Relaxed structures from a DFT study of In on Al's site in MgAl2O4 (Fd-3m)

They can include metastable forms and reference structures, such as a clean host or a free molecule. Learned potentials proposed many of the starting structures, and made any amorphous part.

A periodic cell (Al51InMg26O104, charge -1, atomic moments summing to 0.7 μB), relaxed in r2SCAN:
182
Lattice="12.1271 4.0424 0 4.0424 0 12.1271 0 -12.1271 4.0424" pbc="T T T"
Mg 9.08 1.017 1.017
O 4.168 0.025 1.806
O 1.918 -2.1 1.931
O 9.989 -2.123 1.916
O 12.237 0.148 1.936
Al 2.026 -4.016 2.036
Al 8.087 -2.015 2.024
Al 6.062 -0.006 2.008
Al 12.124 2.039 2.041
O 3.939 -4.136 2.14
O 6.186 -1.913 2.134
O 7.973 -0.106 2.136
O 10.196 2.131 2.135
Mg 7.084 -5.033 3.044
Mg 11.113 -0.993 3.022
Mg 3.045 -0.945 3.051
O 6.187 -8.195 3.944
O 11.995 -5.952 3.901
O 3.935 -5.938 3.94
O 2.134 -4.142 3.939
O 10.202 -4.146 3.906
O 7.975 -1.908 3.935
O 6.174 -0.109 3.933
O 11.975 2.115 3.947
Al 8.09 -8.082 4.047
Al 2.018 -6.06 4.033
Al 10.1 -6.06 4.03
Al 4.043 -4.027 4.049
Al 12.105 -4.026 4.005
Al 6.062 -2.01 4.045
Al 10.08 2.01 4.044
O 4.161 -10.274 4.085
O 1.863 -7.964 4.095
O 9.998 -7.974 4.149
O 12.232 -2.104 4.138
Al 8.075 -0.001 4.051
O 8.196 -6.169 4.151
O 5.953 -3.92 4.156
O 4.15 -2.116 4.154
O 1.799 0.028 4.17
O 9.985 0.103 4.154
O 8.186 1.902 4.167
Mg 0.944 -11.176 4.988
Mg 9.116 -3.014 5.04
Mg 13.138 1.024 5.048
Mg 5.054 -7.074 5.054
Mg 5.049 1.027 5.054
O 5.934 -10.227 5.944
O 3.846 -8.298 5.944
O 8.194 -7.969 5.948
O 1.917 -6.191 5.947
O 10.004 -6.169 5.939
O 12.189 -3.921 5.893
Al 3.97 -10.197 5.975
Al 1.968 -8.139 6.002
O 4.158 -3.922 5.957
O 5.955 -2.119 5.953
O 8.198 0.107 5.963
O 9.998 1.901 5.961
O 2.036 -10.055 6.076
Al 10.091 -8.084 6.067
Al 8.096 -6.048 6.065
O 7.988 -4.129 6.141
Al 6.075 -4.029 6.066
Al 4.044 -2.012 6.065
Al 12.136 -2.017 6.051
Al 10.113 0.002 6.064
Al 14.129 4.037 6.063
O 11.984 -8.202 6.184
O 6.184 -5.942 6.191
O 2.13 -1.916 6.182
O 10.227 -1.898 6.171
O 3.928 -0.109 6.178
O 12.029 -0.103 6.168
Mg 7.079 -9.096 7.082
Mg 3.048 -5.059 7.08
Mg 11.131 -5.05 7.064
Mg 7.077 -1.008 7.078
O 3.762 -10.448 7.805
O 1.908 -8.297 7.882
Al 1.932 -10.196 8.012
O 10.174 -8.21 7.985
O 8.054 -5.868 7.96
O 6.232 -4.095 7.968
O 3.936 -1.91 7.977
O 12.04 -1.899 7.969
O 10.238 -0.103 7.975
Al 12.065 -8.115 8.115
Al 6.142 -5.989 8.147
Al 8.132 -4.005 8.059
Al 10.136 -2.007 8.083
Al 4.043 0.002 8.079
Al 12.146 0.006 8.078
Al 14.155 2.023 8.084
In 4.116 -8.221 8.153
O 12.168 -6.226 8.202
O 10.035 -3.905 8.185
O 8.227 -2.112 8.181
O 5.954 0.108 8.194
O 14.052 0.114 8.195
O 12.244 1.914 8.195
O 6.322 -7.828 8.327
O 4.248 -5.992 8.285
Mg 9.064 -7.065 9.101
Mg 5.056 -3.042 9.09
Mg 13.148 -3.034 9.091
Mg 9.121 0.997 9.112
O 12.207 -7.978 10.035
O 14.026 -6.182 9.977
O 8.226 -3.913 9.983
O 10.017 -2.12 9.989
O 4.148 0.104 9.992
O 12.251 0.114 9.989
O 14.039 1.918 9.992
Al 8.094 -10.103 10.132
O 6.035 -6.071 10.075
Al 12.114 -6.067 10.108
Al 10.121 -4.034 10.102
Al 8.094 -2.028 10.086
Al 6.062 -0.012 10.095
Al 14.159 0.008 10.111
Al 12.136 2.025 10.107
O 6.196 -9.972 10.246
Al 6.159 -8.004 10.204
Al 4.111 -5.989 10.18
O 10.206 -5.945 10.228
O 12.022 -4.147 10.219
O 6.177 -1.921 10.204
O 14.284 -1.901 10.223
O 7.983 -0.133 10.191
O 10.235 2.136 10.215
O 8.056 -8.195 10.311
O 3.935 -4.094 10.268
O 4.282 -7.829 10.358
Mg 3.037 -9.095 11.122
Mg 11.097 -9.104 11.138
Mg 11.145 -1.014 11.105
Mg 15.154 3.029 11.111
Mg 7.143 -4.981 11.182
O 14.256 -8.194 12.018
O 12.02 -5.94 12.022
O 10.218 -4.138 12.021
O 7.985 -1.938 11.985
O 6.177 -0.127 11.991
O 14.237 -0.086 12.022
O 12.023 2.136 12.017
Al 6.082 -10.101 12.145
O 8.001 -10.02 12.05
O 6.258 -8.194 12.104
Al 10.117 -6.052 12.144
O 3.928 -5.863 12.092
Al 12.129 -4.031 12.125
Al 6.071 -2.012 12.133
Al 14.159 -2.004 12.134
Al 8.11 -0.037 12.078
Al 10.111 2.014 12.122
O 4.158 -10.221 12.239
Al 8.132 -8.096 12.186
Al 4.032 -3.996 12.163
O 14.033 -3.922 12.233
O 12.246 -2.124 12.239
O 10.034 0.104 12.212
O 10.027 -7.966 12.28
O 8.223 -6.161 12.274
O 5.959 -3.898 12.264
O 4.152 -2.1 12.258
Mg 5.055 -7.062 13.117
Mg 13.132 -7.075 13.13
Mg 9.101 -3.016 13.147
O 5.953 -10.228 14.048
O 12.235 -3.924 14.034
Al 4.038 -10.105 14.135
O 8.225 -7.967 14.082
O 10.014 -6.158 14.062
Al 14.142 -4.039 14.131
O 3.92 -8.188 14.229
Al 10.127 -8.072 14.175
Al 8.096 -6.052 14.167
O 14.248 -5.951 14.241
O 12.032 -8.19 14.267
O 6.179 -5.934 14.254
Mg 7.072 -9.095 15.167

A periodic cell (Al23InMg12O48, charge -1, net moment 1 μB), relaxed in HSE06 with forces of up to 0.13 eV/Å left:
84
Lattice="-8.0847 -4.0424 4.0424 -4.0424 4.0424 8.0847 -4.0424 8.0847 -4.0424" pbc="T T T"
Al -3.992 6.138 -1.959
O -5.944 6.181 -1.927
O -3.811 4.304 -1.791
O -9.953 3.971 -0.149
Al -8.044 4.05 -0.07
O -6.01 7.979 -0.118
Al -2.019 2.03 -0.004
O -7.971 5.925 0.037
Al -6.076 6.071 -0.011
O -4.199 6.238 -0.05
O -3.933 1.911 0.109
O -6.141 4.174 0.078
Mg -7.114 1.026 0.996
Mg -11.167 4.977 0.961
Mg -7.098 9.105 1.008
O -7.951 4.1 1.798
O -3.948 0.114 1.901
O -2.149 1.915 1.907
Al -8.155 5.987 1.933
O -6.208 5.956 1.905
O -8.283 7.882 1.917
Al -2.04 0.002 2.017
O -10.146 2.025 1.982
Al -4.053 2.029 2.012
Al -6.067 4.048 1.992
O -10.086 6.124 2.042
Al -10.03 0.091 2.097
O -5.954 2.137 2.116
O -4.154 3.944 2.116
O -8.141 -0.104 2.189
O -12.277 3.972 2.175
Mg -5.07 -0.999 3.032
Mg -5.067 7.072 3.043
Mg -9.039 3.165 3.088
O -8.365 5.726 3.762
O -10.212 7.881 3.844
O -8.201 -1.933 3.926
O -4.158 2.144 3.919
O -5.952 3.939 3.92
O -9.94 -0.104 3.987
Al -6.066 2.034 4.036
Al -4.05 4.051 4.028
Al -10.194 5.986 3.973
Al -8.076 0.007 4.052
O -6.206 0.13 4.125
Al -12.197 4.05 4.084
In -8.017 7.955 4.108
O -7.963 1.952 4.164
O -10.329 4.099 4.177
O -12.091 5.925 4.156
O -7.896 10.177 4.233
Mg -11.131 1.027 5.015
Mg -7.082 5.065 5.046
Mg -11.12 9.105 5.03
O -8.002 0.13 5.923
O -3.94 4.158 5.941
O -10.223 5.957 5.919
Al -6.106 -0.041 6.02
O -6.17 1.906 5.958
O -12.05 4.172 5.987
Al -8.091 2.035 6.06
Al -10.136 4.049 6.061
Al -12.139 6.069 6.052
O -12.246 7.978 6.118
O -10.012 2.137 6.174
O -8.208 3.939 6.175
O -14.055 6.182 6.183
O -5.95 6.203 6.178
Mg -9.096 -0.999 7.057
Mg -5.047 3.038 7.08
Mg -9.085 7.072 7.061
O -12.178 6.239 7.929
O -8.209 2.144 7.969
O -10.012 3.944 7.973
Al -10.117 2.03 8.075
Al -8.099 4.051 8.077
Al -14.088 6.136 8.135
O -10.226 0.115 8.18
O -12.02 1.91 8.194
O -6.187 4.158 8.188
O -13.919 4.303 8.317
O -10.221 1.915 9.98
Al -10.111 0.002 10.088
Al -12.132 2.03 10.108

A periodic cell (Al23InMg12O48, charge +1, net moment 1 μB), relaxed in HSE06:
84
Lattice="-8.0847 -4.0424 4.0424 -4.0424 4.0424 8.0847 -4.0424 8.0847 -4.0424" pbc="T T T"
Al -4.001 6.112 -1.928
O -5.918 6.159 -1.918
O -9.972 3.942 -0.113
O -4.151 6.199 -0.062
O -5.964 7.96 -0.117
Al -2.021 2.024 0.006
Al -8.052 4.042 -0.031
Al -6.061 6.064 0
O -3.926 1.906 0.115
O -6.159 4.167 0.116
O -7.972 5.929 0.061
Mg -7.058 1.008 1.018
Mg -11.143 5.029 0.982
Mg -7.055 9.117 0.973
O -3.927 0.104 1.91
O -10.182 1.943 1.943
O -2.134 1.904 1.912
O -7.97 4.142 1.889
Al -8.122 6.015 1.928
O -6.204 5.968 1.917
Al -2.025 -0.002 2.017
Al -4.04 2.021 2.021
Al -6.055 4.044 2.025
O -8.248 7.918 1.959
O -8.168 -0.104 2.15
Al -10.043 0.033 2.082
O -5.947 2.138 2.129
O -4.153 3.939 2.132
O -10.026 6.142 2.099
O -12.238 3.943 2.153
Mg -5.058 -1.008 3.017
Mg -5.013 7.053 3.014
Mg -9.064 3.055 3.06
O -8.203 -1.918 3.921
O -4.155 2.136 3.928
O -5.948 3.93 3.934
O -8.25 6.005 3.875
O -10.166 7.918 3.877
O -9.975 -0.104 3.956
Al -8.083 0 4.042
Al -6.059 2.019 4.035
Al -4.035 4.042 4.037
Al -10.197 6.015 4.003
In -8.083 8.085 4.042
O -6.19 0.104 4.128
Al -12.155 4.043 4.073
O -7.962 1.918 4.163
O -10.235 4.142 4.155
O -12.063 5.929 4.153
O -6 8.252 4.207
O -7.916 10.165 4.209
Mg -11.107 1.008 5.067
Mg -7.036 5.014 5.088
Mg -11.152 9.117 5.07
O -7.997 0.104 5.935
O -10.207 5.968 5.92
Al -6.122 -0.033 6.003
O -6.166 1.884 5.959
O -12.009 4.167 5.966
O -3.932 4.155 5.95
Al -8.089 2.019 6.065
Al -10.099 4.045 6.069
Al -12.125 6.063 6.063
O -7.917 8.252 6.125
O -9.995 2.138 6.178
O -8.191 3.93 6.176
O -14.043 6.159 6.206
O -5.957 6.201 6.167
O -12.242 7.96 6.161
Mg -5.087 3.071 7.038
Mg -9.108 -1.008 7.066
Mg -9.11 7.053 7.112
O -8.197 2.136 7.97
O -9.993 3.938 7.972
O -12.187 6.199 7.973
Al -10.104 2.021 8.085
Al -8.088 4.042 8.089
Al -14.053 6.112 8.124
O -10.215 0.104 8.197
O -12.01 1.906 8.199
O -6.175 4.155 8.193
O -10.212 1.905 9.991
Al -10.108 -0.002 10.1
Al -12.118 2.024 10.104

A periodic cell (Al23InMg12O48, charge -1, net moment 1 μB), relaxed in DD-RSH-CAM with forces of up to 0.11 eV/Å left:
84
Lattice="-8.0847 -4.0424 4.0424 -4.0424 4.0424 8.0847 -4.0424 8.0847 -4.0424" pbc="T T T"
Al -3.996 6.136 -1.959
O -5.949 6.185 -1.926
O -3.812 4.318 -1.808
O -9.963 3.962 -0.151
Al -8.05 4.045 -0.066
O -4.2 6.24 -0.055
O -6.004 7.975 -0.123
Al -2.017 2.029 -0.001
O -7.972 5.92 0.047
Al -6.074 6.068 -0.014
O -3.929 1.91 0.112
O -6.148 4.175 0.08
Mg -7.108 1.028 0.999
Mg -11.165 4.992 0.964
Mg -7.102 9.099 0.997
O -7.948 4.102 1.793
O -3.945 0.119 1.899
O -2.149 1.911 1.905
Al -8.157 5.981 1.936
O -6.207 5.95 1.894
O -8.281 7.883 1.948
Al -2.041 0.001 2.018
O -10.154 2.03 1.974
Al -4.05 2.03 2.01
Al -6.067 4.05 1.992
O -10.091 6.137 2.037
Al -10.033 0.091 2.095
O -5.947 2.142 2.122
O -4.158 3.939 2.121
O -8.149 -0.103 2.194
O -12.279 3.961 2.164
Mg -5.069 -1.002 3.029
Mg -9.046 3.163 3.081
Mg -5.064 7.078 3.052
O -8.39 5.712 3.738
O -10.178 7.884 3.847
O -8.203 -1.926 3.925
O -4.166 2.148 3.915
O -5.947 3.937 3.918
O -9.933 -0.103 3.979
Al -6.071 2.039 4.04
Al -4.051 4.054 4.032
Al -10.192 5.981 3.971
Al -8.072 0.013 4.056
O -6.203 0.134 4.131
Al -12.194 4.045 4.078
In -8.012 7.935 4.115
O -7.961 1.956 4.167
O -10.335 4.102 4.18
O -12.08 5.92 4.156
O -7.899 10.136 4.228
Mg -11.129 1.028 5.019
Mg -7.093 5.079 5.034
Mg -11.13 9.099 5.025
O -7.997 0.134 5.925
O -3.932 4.16 5.941
O -10.234 5.949 5.921
Al -6.106 -0.038 6.022
O -6.17 1.907 5.958
O -12.048 4.176 5.98
Al -8.088 2.039 6.057
Al -10.136 4.049 6.061
Al -12.142 6.069 6.054
O -12.25 7.976 6.123
O -10.006 2.142 6.181
O -8.21 3.937 6.181
O -14.054 6.184 6.178
O -5.931 6.198 6.197
Mg -9.098 -1.002 7.059
Mg -5.043 3.043 7.084
Mg -9.077 7.078 7.064
O -12.182 6.24 7.928
O -8.212 2.148 7.962
O -10.006 3.939 7.97
Al -10.117 2.03 8.077
Al -8.096 4.054 8.077
Al -14.086 6.137 8.132
O -10.229 0.119 8.183
O -12.015 1.91 8.199
O -6.187 4.16 8.196
O -13.935 4.319 8.316
O -10.223 1.91 9.979
Al -10.11 0 10.087
Al -12.129 2.029 10.111

A periodic cell (Al23InMg12O48, charge +1, net moment 1 μB), relaxed in DD-RSH-CAM:
84
Lattice="-8.0847 -4.0424 4.0424 -4.0424 4.0424 8.0847 -4.0424 8.0847 -4.0424" pbc="T T T"
Al -4.009 6.107 -1.863
O -5.916 6.165 -1.904
O -9.98 3.922 -0.115
O -5.952 7.961 -0.115
Al -2.027 2.03 0.004
Al -8.039 4.046 -0.026
Al -6.07 6.067 0.015
O -4.159 6.201 -0.04
O -3.925 1.907 0.12
O -6.152 4.174 0.116
O -7.969 5.925 0.078
Mg -7.046 1.004 1.023
Mg -11.142 5.038 0.981
Mg -7.059 9.108 0.981
O -3.922 0.106 1.907
O -2.132 1.902 1.907
O -10.198 1.952 1.925
O -7.961 4.124 1.863
O -6.203 5.959 1.922
Al -2.025 -0.002 2.021
Al -4.036 2.019 2.026
Al -6.054 4.039 2.023
Al -8.123 5.991 1.951
O -8.247 7.924 1.985
O -8.18 -0.103 2.15
Al -10.042 0.044 2.082
O -5.936 2.136 2.134
O -12.238 3.922 2.144
O -4.152 3.931 2.138
O -10.024 6.143 2.1
Mg -5.055 -1.009 3.025
Mg -5.013 7.062 3.021
Mg -9.067 3.066 3.057
O -8.215 -1.918 3.909
O -9.974 -0.103 3.944
O -4.152 2.136 3.927
O -5.939 3.918 3.933
O -8.264 5.949 3.86
O -10.139 7.924 3.877
Al -8.081 0 4.042
Al -6.06 2.013 4.029
Al -4.033 4.041 4.032
Al -10.172 5.991 4.001
O -6.197 0.107 4.132
Al -12.15 4.046 4.085
In -8.068 7.972 4.055
O -7.963 1.916 4.161
O -10.261 4.124 4.163
O -12.046 5.925 4.155
O -6.028 8.286 4.2
O -7.924 10.286 4.2
Mg -11.101 1.004 5.078
Mg -7.065 5.005 5.058
Mg -11.142 9.109 5.065
O -7.992 0.107 5.926
O -6.177 1.882 5.947
O -3.926 4.166 5.939
O -10.202 5.959 5.921
Al -6.115 -0.035 6.009
O -12.007 4.174 5.971
Al -8.094 2.013 6.064
Al -10.1 4.039 6.07
Al -12.109 6.067 6.054
O -7.923 8.286 6.096
O -9.99 2.136 6.187
O -8.19 3.918 6.185
O -14.028 6.165 6.208
O -5.967 6.206 6.157
O -12.239 7.961 6.172
Mg -5.157 3.136 6.967
Mg -9.099 -1.009 7.069
Mg -9.103 7.062 7.11
O -8.197 2.136 7.972
O -9.985 3.931 7.972
O -12.164 6.201 7.964
Al -10.098 2.019 8.088
Al -8.092 4.041 8.091
Al -13.987 6.107 8.115
O -10.216 0.106 8.201
O -12.003 1.907 8.199
O -6.185 4.166 8.198
O -10.217 1.902 9.992
Al -10.103 -0.002 10.099
Al -12.12 2.03 10.097

A periodic cell (Al23InMg12O48, charge +2), relaxed in DD-RSH-CAM with forces of up to 0.12 eV/Å left:
84
Lattice="-8.0847 -4.0424 4.0424 -4.0424 4.0424 8.0847 -4.0424 8.0847 -4.0424" pbc="T T T"
O -5.913 6.152 -1.906
Al -4.014 6.104 -1.849
O -9.986 3.916 -0.103
O -5.963 7.946 -0.116
Al -2.034 2.028 0.02
Al -8.05 4.036 -0.033
O -7.98 5.92 0.046
Al -6.069 6.058 0.006
O -4.157 6.195 -0.034
O -3.934 1.903 0.123
O -6.175 4.169 0.128
Mg -7.048 0.993 1.032
Mg -11.147 5.038 0.992
Mg -7.057 9.107 0.974
O -3.931 0.101 1.909
O -10.213 1.936 1.926
O -2.144 1.896 1.912
O -7.98 4.156 1.902
Al -8.124 6.011 1.861
O -6.225 5.963 1.918
Al -2.037 -0.004 2.02
Al -4.047 2.015 2.027
Al -6.058 4.035 2.034
O -8.239 7.897 2.017
Al -10.048 0.031 2.091
O -5.951 2.134 2.142
O -4.164 3.929 2.146
O -10.009 6.136 2.129
O -8.189 -0.107 2.155
O -12.242 3.916 2.152
Mg -5.073 -1.006 3.007
Mg -5.015 7.051 3.016
Mg -9.075 3.034 3.063
O -8.218 -1.917 3.92
O -9.983 -0.107 3.949
O -4.161 2.127 3.932
O -5.944 3.909 3.941
O -8.253 5.855 3.885
O -10.121 7.897 3.9
Al -8.09 -0.006 4.048
Al -6.061 2.002 4.034
Al -4.035 4.036 4.036
Al -10.278 6.011 4.015
In -8.09 8.079 4.048
O -6.197 0.095 4.148
Al -12.172 4.036 4.088
O -7.962 1.905 4.177
O -10.236 4.156 4.158
O -12.092 5.92 4.158
O -6.058 8.261 4.197
O -7.927 10.302 4.212
Mg -11.107 0.993 5.09
Mg -11.165 9.107 5.081
Mg -6.981 4.936 5.157
O -7.991 0.095 5.942
O -3.94 4.163 5.945
O -10.22 5.963 5.914
Al -6.132 -0.043 6.006
O -6.17 1.863 5.968
O -12.011 4.169 5.964
Al -8.104 2.002 6.077
Al -10.104 4.035 6.08
Al -12.132 6.057 6.07
O -7.941 8.261 6.08
O -9.996 2.134 6.188
O -8.198 3.909 6.195
O -14.044 6.152 6.226
O -5.967 6.209 6.171
O -12.254 7.946 6.176
Mg -5.156 3.136 6.982
Mg -9.131 -1.006 7.065
Mg -9.123 7.051 7.123
O -8.207 2.127 7.978
O -9.993 3.929 7.974
O -12.172 6.195 7.981
Al -10.111 2.015 8.091
Al -8.102 4.036 8.103
Al -13.987 6.104 8.125
O -10.229 0.101 8.208
O -12.016 1.903 8.204
O -6.194 4.163 8.199
O -10.226 1.896 9.994
Al -10.118 -0.004 10.102
Al -12.118 2.028 10.105

A periodic cell (Al23InMg12O48, charge +2, net moment 2 μB), relaxed in HSE06 with forces of up to 0.11 eV/Å left:
84
Lattice="-8.0847 -4.0424 4.0424 -4.0424 4.0424 8.0847 -4.0424 8.0847 -4.0424" pbc="T T T"
Al -4.003 6.1 -1.888
O -5.917 6.15 -1.905
O -9.994 3.932 -0.108
O -5.965 7.954 -0.111
Al -2.033 2.019 0.018
Al -8.049 4.036 -0.035
Al -6.069 6.058 0.006
O -4.15 6.197 -0.043
O -3.936 1.903 0.121
O -6.172 4.162 0.123
O -7.987 5.918 0.055
Mg -7.056 0.996 1.032
Mg -11.156 5.038 0.982
Mg -7.06 9.115 0.98
O -3.937 0.096 1.914
O -10.192 1.932 1.947
O -2.14 1.896 1.918
O -7.976 4.14 1.91
Al -8.134 6.015 1.9
O -6.22 5.965 1.917
Al -2.044 -0.007 2.019
Al -4.047 2.015 2.027
Al -6.051 4.037 2.035
O -8.249 7.911 1.983
Al -10.043 0.026 2.095
O -5.955 2.134 2.137
O -12.246 3.933 2.144
O -4.158 3.934 2.141
O -10.03 6.141 2.108
O -8.177 -0.112 2.153
Mg -5.074 -1.008 3.015
Mg -5.021 7.043 3.019
Mg -9.066 3.034 3.072
O -8.217 -1.92 3.921
O -4.159 2.128 3.933
O -5.952 3.925 3.94
O -8.276 5.944 3.862
O -10.155 7.911 3.889
O -9.985 -0.112 3.962
Al -8.09 -0.006 4.048
Al -6.062 2.012 4.037
Al -4.039 4.036 4.04
Al -10.239 6.016 4.004
In -8.09 8.079 4.048
O -6.195 0.1 4.136
Al -12.173 4.036 4.089
O -7.963 1.907 4.175
O -10.228 4.14 4.163
O -12.083 5.918 4.152
O -6.024 8.246 4.208
O -7.904 10.213 4.235
Mg -11.106 0.996 5.082
Mg -7.029 4.995 5.109
Mg -11.158 9.115 5.078
O -8.003 0.1 5.943
O -10.221 5.965 5.918
Al -6.136 -0.038 6.002
O -6.171 1.868 5.967
O -3.939 4.147 5.953
O -12.015 4.162 5.966
Al -8.102 2.012 6.076
Al -10.103 4.037 6.088
Al -12.132 6.057 6.07
O -7.931 8.246 6.114
O -10.001 2.134 6.183
O -8.198 3.925 6.187
O -14.043 6.15 6.221
O -5.966 6.204 6.172
O -12.249 7.954 6.173
Mg -5.108 3.077 7.03
Mg -9.124 -1.008 7.065
Mg -9.12 7.043 7.117
O -8.205 2.128 7.979
O -9.997 3.934 7.98
O -12.181 6.197 7.988
Al -10.111 2.015 8.091
Al -8.098 4.036 8.099
Al -14.026 6.099 8.135
O -10.224 0.096 8.201
O -12.017 1.903 8.203
O -6.186 4.148 8.2
O -10.221 1.896 9.998
Al -10.119 -0.007 10.094
Al -12.12 2.019 10.106

A periodic cell (Al23InMg12O48, charge +2, net moment 2 μB), relaxed in DD-RSH-CAM with forces of up to 0.12 eV/Å left:
84
Lattice="-8.0847 -4.0424 4.0424 -4.0424 4.0424 8.0847 -4.0424 8.0847 -4.0424" pbc="T T T"
O -5.904 6.141 -1.932
Al -3.998 6.156 -1.943
O -9.961 3.998 -0.107
O -4.148 6.179 -0.081
O -5.972 7.932 -0.113
Al -2.022 2.011 0.03
Al -8.059 4.042 -0.035
Al -6.057 6.04 -0.022
O -3.927 1.901 0.125
O -6.177 4.142 0.109
O -7.964 5.927 0.055
Mg -7.062 1.008 1.024
Mg -11.154 5.053 1.002
Mg -7.052 9.106 0.979
O -3.928 0.098 1.909
O -10.194 1.916 1.93
O -2.147 1.892 1.918
O -7.977 4.142 1.89
O -6.211 5.93 1.896
Al -8.114 5.994 1.884
Al -2.034 -0.006 2.022
Al -4.046 2.011 2.028
Al -6.061 4.016 2.027
O -5.949 2.127 2.145
O -4.165 3.929 2.145
O -10.006 6.147 2.132
O -8.207 7.871 2.051
O -8.196 -0.1 2.154
Al -10.049 0.018 2.162
O -12.242 3.956 2.178
Mg -4.953 6.949 2.925
Mg -5.068 -1.009 3.012
Mg -9.069 3.036 3.065
O -8.207 -1.906 3.927
O -4.159 2.122 3.934
O -5.941 3.906 3.939
O -8.228 5.909 3.895
O -10.216 7.889 3.89
O -9.978 -0.111 3.978
Al -4.035 4.028 4.046
Al -10.295 6.019 4.019
Al -8.084 -0.004 4.058
Al -6.057 2.005 4.051
Al -12.174 4.032 4.067
In -8.22 8.206 4.052
O -6.188 0.091 4.158
O -7.957 1.906 4.178
O -10.228 4.17 4.154
O -12.11 5.915 4.168
O -5.918 8.211 4.206
O -7.893 10.203 4.219
Mg -11.11 0.997 5.082
Mg -11.199 9.119 5.083
Mg -6.966 4.946 5.166
O -8.008 0.097 5.937
O -12.018 4.158 5.95
O -10.243 5.964 5.92
Al -6.163 -0.045 6.01
O -6.157 1.863 5.984
O -3.936 4.169 5.951
O -7.881 8.198 6.048
Al -8.097 2.011 6.076
Al -10.104 4.047 6.072
Al -12.164 6.05 6.08
O -10.005 2.146 6.182
O -8.202 3.917 6.19
O -14.072 6.173 6.232
O -5.95 6.206 6.191
O -12.259 7.942 6.177
Mg -9.137 -1.006 7.07
Mg -5.071 3.084 7.062
Mg -9.112 7.033 7.107
O -8.219 2.138 7.969
O -10.001 3.94 7.967
O -12.255 6.167 7.986
Al -10.114 2.026 8.087
Al -8.098 4.04 8.1
Al -14.112 6.239 8.128
O -10.227 0.11 8.208
O -12.012 1.896 8.206
O -6.185 4.159 8.202
O -10.226 1.911 9.986
Al -10.118 0.017 10.095
Al -12.121 2.024 10.111

A periodic cell (Al23InMg12O48), relaxed in HSE06 with forces of up to 0.14 eV/Å left:
84
Lattice="-8.0847 -4.0424 4.0424 -4.0424 4.0424 8.0847 -4.0424 8.0847 -4.0424" pbc="T T T"
Al -4.002 6.12 -1.962
O -5.931 6.167 -1.92
O -9.956 3.957 -0.122
O -4.16 6.2 -0.069
O -5.97 7.964 -0.11
Al -2.02 2.023 0.002
Al -8.055 4.042 -0.028
Al -6.061 6.064 0
O -3.929 1.907 0.115
O -6.153 4.163 0.109
O -7.963 5.927 0.068
Mg -7.075 1.012 1.014
Mg -11.145 5.009 0.98
Mg -7.067 9.107 0.986
O -3.932 0.105 1.913
O -2.134 1.91 1.914
O -7.961 4.128 1.873
O -6.192 5.961 1.919
Al -2.023 -0.001 2.023
O -10.173 1.955 1.952
Al -4.04 2.021 2.021
Al -6.058 4.044 2.018
Al -8.121 6.008 1.961
O -8.255 7.912 1.95
Al -10.051 0.042 2.074
O -5.946 2.133 2.128
O -4.148 3.937 2.129
O -10.034 6.13 2.09
O -8.166 -0.109 2.158
O -12.247 3.957 2.169
Mg -5.055 -1.011 3.035
Mg -5.026 7.062 3.027
Mg -9.063 3.076 3.062
O -8.202 -1.928 3.922
O -4.152 2.136 3.926
O -5.944 3.928 3.932
O -8.256 5.989 3.869
O -10.174 7.912 3.87
O -9.967 -0.109 3.958
Al -8.083 0 4.042
Al -6.06 2.02 4.04
Al -4.035 4.043 4.037
Al -10.164 6.008 4.004
In -8.082 8.085 4.042
O -6.198 0.11 4.126
Al -12.153 4.042 4.07
O -7.963 1.927 4.162
O -10.252 4.128 4.164
O -12.057 5.927 4.162
O -5.991 8.257 4.215
O -7.91 10.181 4.215
Mg -11.111 1.011 5.05
Mg -7.063 5.027 5.062
Mg -11.139 9.107 5.058
O -7.998 0.109 5.926
O -3.93 4.156 5.946
O -10.205 5.961 5.933
Al -6.114 -0.042 6.011
O -6.164 1.892 5.961
O -12.016 4.163 5.972
Al -8.084 2.02 6.065
Al -10.107 4.044 6.067
Al -12.125 6.064 6.063
Al -14.144 8.084 6.06
O -7.91 8.257 6.135
O -9.996 2.133 6.179
O -8.193 3.928 6.181
O -14.045 6.167 6.194
O -5.959 6.193 6.166
O -12.234 7.964 6.155
Mg -9.09 -1.011 7.07
Mg -5.06 3.058 7.065
Mg -9.098 7.062 7.098
O -8.198 2.136 7.973
O -9.995 3.937 7.976
O -12.194 6.2 7.965
Al -10.104 2.021 8.084
Al -8.088 4.043 8.09
Al -14.087 6.119 8.123
O -10.212 0.105 8.193
O -12.01 1.907 8.196
O -6.179 4.156 8.194
O -10.212 1.91 9.99
Al -12.123 2.023 10.104
